DFT results

Formula & Space group & Case & Method & Result & observed \\
\hline
RhCu7 & P-6m2 & at 10 gigapascals & DFT-r2SCAN & unit-cell edge length a 3.990 Å; cell length c 7.131 Å; density 9.253 g/cm³; mean nearest-neighbor separation 2.313 Å; d_min(Cu–first shell) 2.303 Å; longest Cu–neighbour distance in the first coordination sphere 2.609 Å & - \\
Pt3AuSn8 & R-3 & at 1.5 gigapascals & DFT-r2SCAN & unit-cell edge length a 9.286 Å; cell length c 11.35 Å; density 10.18 g/cm³; mean nearest-neighbor separation 2.683 Å; d_min(Pt–first shell) 2.664 Å; longest Pt–neighbour distance in the first coordination sphere 2.712 Å & - \\
La5YAs6 & C2/m & - & DFT-r2SCAN & unit-cell edge length a 7.518 Å; cell parameter along the b axis 13.02 Å; cell length c 7.517 Å; density 5.903 g/cm³; mean nearest-neighbor separation 3.033 Å; interaxial angle β in the conventional cell 109.5 ° & - \\
Sc2Ga3 & Immm & (100) biaxial strain, ε = +1.5% & DFT-r2SCAN & unit-cell edge length a 3.854 Å; cell parameter along the b axis 5.792 Å; cell length c 8.549 Å; density 5.205 g/cm³; mean nearest-neighbor separation 2.674 Å; d_min(Ga–first shell) 2.480 Å & - \\
ScInGaAlAs4 & Pm & at 2 gigapascals & DFT-r2SCAN & unit-cell edge length a 7.228 Å; cell parameter along the b axis 4.094 Å; cell length c 7.231 Å; density 4.644 g/cm³; mean nearest-neighbor separation 2.488 Å; d_min(Ga–first shell) 2.445 Å & - \\
Yb2O2Se & P-3m1 & at 3 gigapascals & DFT-HSE06 & unit-cell edge length a 3.705 Å; cell length c 6.621 Å; density 9.641 g/cm³; mean nearest-neighbor separation 2.343 Å; average nearest-neighbor distance at the 6-coordinate Se site 2.883 Å & Yb2O2Se (P-3m1) at ambient pressure: a = 3.754 Å (single crystal, 100 K, single-crystal X-ray diffraction) \\
MnFeCoNi & I-4m2 & at 3 gigapascals & DFT-PBEsol & unit-cell edge length a 3.445 Å; cell length c 6.893 Å; density 9.274 g/cm³; mean nearest-neighbor separation 2.436 Å; d_min(Mn–first shell) 2.436 Å; longest Mn–neighbour distance in the first coordination sphere 2.436 Å & - \\
ZrNbSn2S8 & Pm & - & r²SCAN+D3(BJ) & unit-cell edge length a 6.431 Å; cell parameter along the b axis 3.600 Å; cell length c 11.71 Å; density 4.152 g/cm³; mean nearest-neighbor separation 2.507 Å; interaxial angle β in the conventional cell 90.38 ° & - \\
HfTi2Te6 & P-31m & P-31m-ordered, unlike-pair fraction 67% & r²SCAN+D3(BJ) & unit-cell edge length a 6.662 Å; cell length c 6.582 Å; density 6.826 g/cm³; mean nearest-neighbor separation 2.788 Å & - \\
Ag2CaSiS4 & Pmn21 & (001) biaxial strain, ε = +3% & DFT-r2SCAN & unit-cell edge length a 8.781 Å; cell parameter along the b axis 6.930 Å; cell length c 6.203 Å; density 3.626 g/cm³; mean nearest-neighbor separation 2.314 Å; d_min(S–first shell) 2.128 Å & - \\
NpAsS & P4/nmm & (001) biaxial strain, ε = +1% & DFT-PBEsol & unit-cell edge length a 3.835 Å; cell length c 7.903 Å; density 9.829 g/cm³; mean nearest-neighbor separation 2.722 Å; d_min(S–first shell) 2.728 Å; longest S–neighbour distance in the first coordination sphere 2.761 Å & unstrained NpAsS (ZrSiS type, P4/nmm): a = 3.883, c = 8.344 Å \\
NiSi2P3 & Imm2 & - & DFT-r2SCAN & unit-cell edge length a 3.503 Å; cell parameter along the b axis 11.07 Å; cell length c 5.285 Å; density 3.366 g/cm³; mean nearest-neighbor separation 2.207 Å; d_min(Si–first shell) 2.246 Å & a = 3.505, b = 11.071, c = 5.307 Å (X-ray diffraction, on the paper's own axes) \\
anatase TiO2 & I41/amd & -1% biaxial strain in the (001) plane & DFT-PBEsol & unit-cell edge length a 3.736 Å; cell length c 9.717 Å; density 3.912 g/cm³; mean nearest-neighbor separation 1.917 Å; d_min(Ti–first shell) 1.917 Å; longest Ti–neighbour distance in the first coordination sphere 1.996 Å & unstrained TiO2 (anatase, I41/amd): a = 3.784, c = 9.515 Å, density = 3.894 g/cm³ (298 K) \\
C5H4N2O3Se2 & P-1 & at 3 GPa & HSE06+D3 & unit-cell edge length a 5.768 Å; cell parameter along the b axis 7.260 Å; cell length c 8.761 Å; density 2.956 g/cm³; mean nearest-neighbor separation 1.247 Å; d_min(C–first shell) 1.215 Å & - \\
K4CuAgSbBi & Cm & uniaxial [001] strain of +1.5% & DFT-r2SCAN & unit-cell edge length a 8.117 Å; cell parameter along the b axis 10.60 Å; cell length c 6.392 Å; density 3.980 g/cm³; mean nearest-neighbor separation 3.070 Å; d_min(Ag–first shell) 2.689 Å & - \\
SC16 GaAs & - & uniaxial [111] strain of -4.5% & DFT-r2SCAN & unit-cell edge length a 6.906 Å; density 5.847 g/cm³; mean nearest-neighbor separation 2.406 Å; d_min(As–first shell) 2.388 Å; longest As–neighbour distance in the first coordination sphere 2.510 Å; mean strain normal to the load axis 1.000 % & unstrained GaAs (F-43m): density = 5.32 g/cm³ (semi-insulating) \\
TiCr2 & Fd-3m & at 8 GPa & DFT-r2SCAN & unit-cell edge length a 6.729 Å; density 6.620 g/cm³; mean nearest-neighbor separation 2.516 Å; d_min(Ti–first shell) 2.790 Å; longest Ti–neighbour distance in the first coordination sphere 2.914 Å; ΔV/V -3.415 % & TiCr2 (C15 Cu2Mg type, Fd-3m) at ambient pressure: a = 6.943 Å (low-temperature phase) \\
La4GeAsTe2 & P2/m & +1% biaxial strain in the (010) plane & DFT-r2SCAN & unit-cell edge length a 7.830 Å; cell parameter along the b axis 4.448 Å; cell length c 7.987 Å; density 6.054 g/cm³; mean nearest-neighbor separation 3.141 Å; d_min(Te–first shell) 3.312 Å & - \\
Sr5Co14C10 & Fmmm & - & DFT-PBE & unit-cell edge length a 5.063 Å; cell parameter along the b axis 9.110 Å; cell length c 27.64 Å & - \\
CaNiGe2 & Cmcm & - & DFT-r2SCAN & unit-cell edge length a 4.212 Å; cell parameter along the b axis 17.06 Å; cell length c 4.054 Å; density 5.563 g/cm³; mean nearest-neighbor separation 2.533 Å & a = 4.221, b = 17.375, c = 4.051 Å (single crystal, single-crystal X-ray diffraction, on the paper's own axes) \\
YUO4 & P4/mmm & (001) biaxial strain, ε = +1.6% & DFT-PBEsol & unit-cell edge length a 3.795 Å; cell length c 5.264 Å; density 8.565 g/cm³; mean nearest-neighbor separation 2.287 Å; d_min(Y–first shell) 2.343 Å; longest Y–neighbour distance in the first coordination sphere 2.343 Å & - \\
RuPt2Ni2Ga5 & P4mm & at 4 GPa & DFT-r2SCAN & unit-cell edge length a 3.021 Å; cell length c 14.41 Å; density 12.09 g/cm³; mean nearest-neighbor separation 2.542 Å; d_min(Ru–first shell) 2.553 Å; longest Ru–neighbour distance in the first coordination sphere 3.021 Å & - \\
Pt7Cu & Fm-3m & +2% uniaxial strain along [111] & DFT-r2SCAN & unit-cell edge length a 7.832 Å; density 19.77 g/cm³; mean nearest-neighbor separation 2.745 Å; d_min(Pt–first shell) 2.745 Å; longest Pt–neighbour distance in the first coordination sphere 2.793 Å; mean strain normal to the load axis -0.627 % & unstrained Pt7Cu (Fm-3m): a = 7.789 Å (diffraction); unstrained Pt7Cu (kitagohaite, Ca7Ge type, Fm-3m): density = 19.958 g/cm³ (calculated from X-ray cell) \\
CaZn2O3 & Immm & at 20 gigapascals & DFT-HSE06 & unit-cell edge length a 2.987 Å; cell parameter along the b axis 4.069 Å; cell length c 10.14 Å; density 5.898 g/cm³; mean nearest-neighbor separation 2.007 Å; d_min(O–first shell) 1.891 Å & - \\